We ran optB88-vdW on low cristobalite (SiO₂) (-1.5% uniaxial strain along [001]) (remark: without LO-TO splitting) and found that its highest optical phonon frequency at Γ is 1087 cm⁻¹. In experiments on unstrained SiO2 (P41212), the highest zone-centre phonon is 1196 cm⁻¹ (powder, infrared spectroscopy).